With PET-OMat-S (machine-learned potential), we obtain for orthorhombic titanium tantalum palladium germanide (Ti2TaPd3Ge3) [Amm2] ((100) biaxial strain, ε = -1.5%) a volume of 15.9 Å³ per atom.
Calculations on RuCoSi2Sb2 [R3m] (+1% biaxial strain in the (0001) plane) with GGA-PBEsol yield a volume of 17.2 Å³ per atom.
Calculations on hexagonal sodium lithium selenide (Na5LiSe6) [P-62m] (P = 3 GPa) with GGA-PBEsol yield an a of 7.580 Å, a unit-cell edge length c of 5.338 Å, a ρ of 3.724 g/cc, an average nearest-neighbour interatomic distance of 2.665 Å, a minimum first-shell distance around Se of 2.475 Å and a longest Se–neighbour distance in the first coordination sphere of 2.936 Å.
Calculations on monoclinic yttrium lutetium fluoride (YLuF6) [P2/m] with GGA-PBEsol (remark: doubtful) yield a hole eff. mass (directional harmonic avg.) of 2.366 m0.
Calculations on Pt4Ni2Ge2Si [Amm2] (-3% biaxial strain in the (001) plane, other dimensions held) with GGA-PBEsol yield an average nearest-neighbour interatomic distance of 2.361 Å, a minimum first-shell distance around Si of 2.347 Å and a longest Si–neighbour distance in the first coordination sphere of 2.529 Å.
Calculations on cubic strontium titanium tin oxide (Sr2TiSnO6) [Fm-3m] with GGA-PBE (remark: doubtful) yield a hole eff. mass (directional harmonic avg.) of 1.118 m0.
Calculations on cubic BaSrFeBiO6 [F-43m] (P = 4 GPa) with MACE-MPA-0 (machine-learned potential) (remark: not the ground state) yield a volume of 13.9 Å³ per atom.
Calculations on Y2Cr2O3S3 [P-4m2] (on the lattice of Y2Ti2O3S3) with GGA-PBE (remark: doubtful) yield a net magnetic moment μ of 0.58 μB per atom.
With GGA-PBEsol, we obtain for defect chalcopyrite CdGa2Te4 [I-4] (+0.75% uniaxial strain along [001]) a volume of 31.3 Å³ per atom. When unstrained CdGa2Te4 (I-4) is measured, the volume is 31.32 Å³/atom (diffraction).
Calculations on AlB5P6 [P-6m2] with PBE+D3(BJ) yield a volume of 16.9 Å³ per atom.
With PET-MAD-S 1.6 (machine-learned potential), we obtain for a nanosheet of TaAsCl (remark: without LO-TO splitting) a top zone-centre optical mode of 299 cm^-1.
Calculations on cubic hafnium iron germanide (Hf4Fe7Ge6) [Im-3m] with GGA-PBE yield an a of 7.876 Å.
With GGA-PBEsol, we obtain for monoclinic scandium indium aluminum nitride (Sc3InAl2N6) [C2] (-3% strain applied along the [001] axis) a calculated lowest direct bandgap of 1.629 eV.
With GGA-PBE, we obtain for tetragonal potassium gadolinium iridium selenide (KGdIr2Se6) [P4/mmm] ((001) biaxial strain, ε = +2.4%) an electronic density of states near the Fermi level (within about 0.2 eV) of 0.738 states/eV per atom, a spin polarization P close to the Fermi level of -1.24 % and a half-trace of the in-plane stress tensor (compression negative) of 2.019 GPa.
Calculations on tetragonal Cs2LiYCl6 (CLYC) [P4/mmm] (P4/mmm site ordering, fraction of unlike pairs = 33%) with r²SCAN yield a ρ of 3.119 g/cc and an average nearest-neighbour interatomic distance of 2.781 Å. Experiment gives Cs2LiYCl6 (Fm-3m) a density of 3.31 g/cm³.
Calculations on monoclinic Mg-Tl-Ga compound Mg10TlGa [C2] ((001) biaxial strain, ε = -3%) with GGA-PBE (remark: doubtful) yield a total energy per atom referenced to zero strain of 7.687 meV per atom.
Calculations on rhombohedral Ag3CuCl2Br2 [R-3m] (P = 2 GPa) with GGA-PBE yield an a of 3.872 Å, a unit-cell edge length c of 39.02 Å, a ρ of 6.074 g/cc, an average nearest-neighbour interatomic distance of 2.735 Å, a minimum first-shell distance around Ag of 2.787 Å and a longest Ag–neighbour distance in the first coordination sphere of 2.858 Å.
Calculations on monoclinic Sn3Ge2Si [Cm] with LAK yield a formation enthalpy of 0.11 eV/atom.
With DFT-LDA, we obtain for triclinic K2Li8TaNbO10 [P1] ((010) plane strained biaxially by +1.6%, remaining dimensions unchanged) (remark: doubtful) an electron effective mass of 5.38 m0.
Calculations on cubic Li-Pt compound LiPt7 [Fm-3m] with DFT-LDA yield a formation enthalpy of -0.26 eV/atom.
With PBE+U, we obtain for orthorhombic strontium manganese oxide (Sr2Mn2O5) [Pbam] ((010) biaxial strain, ε = +0.75%) (remark: not the ground state) a net magnetic moment μ of 0.89 μB per atom.
Calculations on trigonal Pb2STe [P3m1] with AM05 yield a calculated band-gap energy of 1.04 eV.
Calculations on rhombohedral ruthenium lead silicide (Ru4Pb3Si) [R3] with PET-MAD-S 1.6 (machine-learned potential) (remark: without LO-TO splitting) yield a top zone-centre optical mode of 379 cm^-1.
With GGA-PBE, we obtain for PbSiCSn [P3m1] (on the lattice of GeSiCSn) an electronic density of states near the Fermi level (within about 0.2 eV) of 0.334 states/eV per atom.